We ran HSE06 on Cs3 H7 W1 [Fmm2, no. 42] and found that its computed band gap is 2.56 eV. We ran HSE06 on Li1 S4 Sc1 U1 [Imma, no. 74] and found that its computed band gap is 1.98 eV. When BaSr3Ti4O12 [P4/mmm] is calculated with GW (G0W0@r²SCAN), the computed band gap is 3.57 eV. Measurements on Ba0.25Sr0.75TiO3 (alloy, Pm-3m) find a band gap of 3.4 eV (film, UV-vis spectrophotometry). We ran r2SCAN on Cu9Ag [Cmmm] and found that its computed band gap is 0.00 eV. We ran HSE06 on Ce1 Cl6 Ni1 [P-31m, no. 162] and found that its computed band gap is 2.86 eV. We ran HSE06 on F8 Fr3 Zn2 [R-3m, no. 166] and found that its computed band gap is 0.00 eV. We ran HSE06 on Ag2 Cl8 Rh1 Tl1 [P2/m, no. 10] and found that its computed band gap is 1.30 eV. When Ba2 Rb4 Sb4 Sn1 [Cc, no. 9] is calculated with r²SCAN+rVV10, the computed band gap is 0.61 eV. When Na4US5 [I4/m] is calculated with HSE06, the computed band gap is 2.07 eV. When Ba2 F8 K3 [Cmmm, no. 65] is calculated with r2SCAN, the computed band gap is 0.00 eV. When As1 Bi2 S2 [C2/m, no. 12] is calculated with HSE06, the computed band gap is 0.68 eV. We ran HSE06 on Cs2CaCl4 [I4/mmm] and found that its computed band gap is 6.52 eV. We ran r2SCAN on Al2 Au1 Mn1 [P4/mmm, no. 123] and found that its computed band gap is 0.00 eV. When Ba1 Ir1 Sb2 [Cmcm, no. 63] is calculated with r²SCAN+rVV10, the computed band gap is 0.00 eV. We ran r2SCAN on La1 N3 Ni1 [C2/m, no. 12] and found that its computed band gap is 0.41 eV. We ran HSE06 on Np3 Te4 [I-43d, no. 220] and found that its computed band gap is 0.00 eV. We ran HSE06 on IBr [Cmcm] and found that its computed band gap is 2.28 eV. We ran HSE06 on I1 Mo1 O6 Rb1 [Pna2<sub>1</sub>, no. 33] and found that its computed band gap is 3.76 eV. In experiments on it, the band gap is 3.1 eV (approximate). When La3 O7 U1 [Cmcm, no. 63] is calculated with r²SCAN+U, the computed band gap is 2.45 eV. When Cr3 Mn3 O16 Sb2 [Cm, no. 8] is calculated with HSE06, the computed band gap is 0.95 eV. We ran HSE06 on Ce1 Pd1 Si1 [P6<sub>3</sub>/mmc, no. 194] and found that its computed band gap is 0.00 eV. When Au1 I3 K1 [P2<sub>1</sub>/c, no. 14] is calculated with HSE06, the computed band gap is 0.85 eV. When Ac2TiN3H [Immm] is calculated with HSE06, the computed band gap is 0.86 eV. When CHAgO<sub>2</sub> [Pccn, no. 56] is calculated with HSE06, the computed band gap is 4.25 eV. We ran HSE06 on Y7SbS5 [Cmcm] and found that its computed band gap is 0.00 eV. When Al1 Co1 Mn1 O4 [P4<sub>1</sub>22, no. 91] is calculated with HSE06, the computed band gap is 3.19 eV. We ran r²SCAN+U+rVV10 on Br8 Cr1 K3 Rb3 [C2/m, no. 12] and found that its computed band gap is 1.49 eV. When As2 O6 Tl1 [P-31m, no. 162] is calculated with HSE06, the computed band gap is 2.17 eV. When Hg1 Rh2 Se4 [Fd-3m, no. 227] is calculated with HSE06, the computed band gap is 0.95 eV. We ran r2SCAN on Ru2 Ta1 Ti1 [P4/mmm, no. 123] and found that its computed band gap is 0.00 eV. When Ir1 Li3 O4 [C2/m, no. 12] is calculated with HSE06, the computed band gap is 2.24 eV. We ran HSE06 on Fe1 Se4 Ta1 [P2/m, no. 10] and found that its computed band gap is 0.00 eV.